cubic silver orthomolybdate / HSE (remark: without LO-TO splitting) / top zone-centre optical mode 915 cm-1; vs experiment: highest zone-centre phonon = 872 cm⁻¹ (powder, 295 K, micro-Raman)
rock-salt CrN (Fm-3m) / vdW-DF2 (remark: without LO-TO splitting) / top zone-centre optical mode 495 cm-1; vs experiment: CrN (Fm-3m): highest zone-centre phonon = 403 cm⁻¹ (film, 300 K, far-infrared ellipsometry)
Sc₃CrO₆ (R3̄) / r²SCAN+rVV10 (remark: without LO-TO splitting) / top zone-centre optical mode 703 cm-1
skutterudite cobalt triarsenide / r²SCAN+rVV10 (remark: without LO-TO splitting) / top zone-centre optical mode 325 cm-1
wurtzite InN (P63mc) / BEEF-vdW (remark: without LO-TO splitting) / top zone-centre optical mode 533 cm-1; vs experiment: InN (F-43m): highest zone-centre phonon = 457 cm⁻¹ (film, Raman scattering)
matlockite-type bismuthyl iodide / BEEF-vdW (remark: without LO-TO splitting) / top zone-centre optical mode 423 cm-1
scheelite-type SrMoO4 (I41/a) / revTPSS (remark: without LO-TO splitting) / top zone-centre optical mode 877 cm-1; vs experiment: highest zone-centre phonon = 888 cm⁻¹ (spontaneous Raman)
lithium hydride (Fm3̄m) / RPBE (remark: without LO-TO splitting) / top zone-centre optical mode 551 cm-1; vs experiment: highest zone-centre phonon = 592.4 cm⁻¹
γ-copper monobromide (F4̄3m) / revPBE+D3 (remark: without LO-TO splitting) / top zone-centre optical mode 148 cm-1; vs experiment: highest zone-centre phonon = 135 cm⁻¹ (77 K, inelastic neutron scattering)
tarapacaite (dipotassium chromate) / BLYP (remark: it relaxed far from the starting structure; without LO-TO splitting) / top zone-centre optical mode 912 cm-1
EuPd₂Si₂ (I4/mmm) / BLYP (remark: without LO-TO splitting) / top zone-centre optical mode 297 cm-1; vs experiment: highest zone-centre phonon = 339 cm⁻¹ (tetragonal ThCr2Si2-type, single crystal, 300 K, Raman scattering)
ceria (cerium(IV) oxide) / RPBE (remark: without LO-TO splitting) / top zone-centre optical mode 404 cm-1; vs experiment: highest zone-centre phonon = 465 cm⁻¹ (fluorite)
orthoferrite YFO / PBE+D3 (remark: without LO-TO splitting) / top zone-centre optical mode 556 cm-1
hcp zinc metal (P6₃/mmc) / PET-MAD, harmonic, on a structure that the potential relaxed and DFT didn't (remark: without LO-TO splitting) / top zone-centre optical mode 113 cm-1; vs experiment: highest zone-centre phonon = 4.57 THz (hcp, 80 K, Γ3+ mode)
wurtzite GaN (P63mc) / optB88-vdW (remark: without LO-TO splitting) / top zone-centre optical mode 661 cm-1; vs experiment: highest zone-centre phonon = 692 cm⁻¹ (300 K, inelastic x-ray scattering)
rock-salt rubidium fluoride (Fm3̄m) / RPBE (remark: without LO-TO splitting) / top zone-centre optical mode 108 cm-1; vs experiment: highest zone-centre phonon = 156 cm⁻¹ (far-infrared reflection)
zinc-blende InP (F-43m) / PET-MAD, harmonic, on a structure that the potential relaxed and DFT didn't (remark: without LO-TO splitting) / top zone-centre optical mode 292 cm-1; vs experiment: highest zone-centre phonon = 305 cm⁻¹ (zinc blende, single crystal, 300 K, Raman scattering)
Ta₄AlC₃ MAX phase / AM05 (remark: without LO-TO splitting) / top zone-centre optical mode 729 cm-1; vs experiment: highest zone-centre phonon = 685 cm⁻¹ (α, highest Raman-active mode, E1g, Raman spectroscopy)
scheelite-type barium tungsten oxide (I4₁/a) / PET-OMat, harmonic, on a structure that the potential relaxed and DFT didn't (remark: without LO-TO splitting) / top zone-centre optical mode 869 cm-1; vs experiment: highest zone-centre phonon = 925 cm⁻¹ (spontaneous Raman)
beta-manganese monosulfide / r²SCAN+D3 (remark: without LO-TO splitting) / top zone-centre optical mode 295 cm-1; vs experiment: MnS (rock salt, Fm-3m): highest zone-centre phonon = 185 cm⁻¹ (infrared reflectance)
rutile manganous fluoride (P4₂/mnm) / PBE+D3 (remark: D3 may have made this false; without LO-TO splitting) / top zone-centre optical mode 452 cm-1; vs experiment: highest zone-centre phonon = 476 cm⁻¹ (rutile, single crystal, 298 K, B2g, highest Raman-active mode; infrared modes not listed, Raman scattering)
BiTeI (P3m1) / LAK (remark: without LO-TO splitting) / top zone-centre optical mode 143 cm-1; vs experiment: highest zone-centre phonon = 150 cm⁻¹ (trigonal layered ambient-pressure phase, single crystal, polarised Raman spectroscopy)
galena (lead sulphide) (Fm3̄m) / optB88-vdW (remark: without LO-TO splitting) / top zone-centre optical mode 61 cm-1; vs experiment: highest zone-centre phonon = 65 cm⁻¹ (at 300 K)
rubidium chlorate (R3m) / PET-MAD, harmonic, on a structure that the potential relaxed and DFT didn't (remark: without LO-TO splitting) / top zone-centre optical mode 935 cm-1
kyawthuite (BiSbO4) (C2/c) / optB86b-vdW (remark: without LO-TO splitting) / top zone-centre optical mode 717 cm-1; vs experiment: highest zone-centre phonon = 783 cm⁻¹ (powder, Raman)
wurtzite beryllium monoxide / r²SCAN (remark: without LO-TO splitting) / top zone-centre optical mode 897 cm-1; vs experiment: highest zone-centre phonon = 1097 cm⁻¹ (bromellite, Raman)
spinel zinc gallium oxide (Fd3̄m) / optB88-vdW (remark: without LO-TO splitting) / top zone-centre optical mode 671 cm-1; vs experiment: highest zone-centre phonon = 714 cm⁻¹ (Raman)
covellite cupric sulfide (P6₃/mmc) / vdW-DF2 (remark: without LO-TO splitting) / top zone-centre optical mode 376 cm-1; vs experiment: CuS (hexagonal covellite, P63/mmc): highest zone-centre phonon = 474.6 cm⁻¹ (powder, nanostructure, Raman spectroscopy)
corundum-type Mg₄Ta₂O₉ / PBE0 (remark: without LO-TO splitting) / top zone-centre optical mode 830 cm-1; vs experiment: highest zone-centre phonon = 823 cm⁻¹ (powder, 84 K, Raman scattering)
1T-ZrSe2 (P-3m1) / BLYP (remark: it relaxed far from the starting structure; without LO-TO splitting) / top zone-centre optical mode 232 cm-1
211 MAX phase Nb₂AlC / optB86b-vdW (remark: without LO-TO splitting) / top zone-centre optical mode 640 cm-1
rock-salt barium monoselenide / GGA-PBE (remark: without LO-TO splitting) / top zone-centre optical mode 99 cm-1; vs experiment: highest zone-centre phonon = 100 cm⁻¹ (infrared reflection TO mode)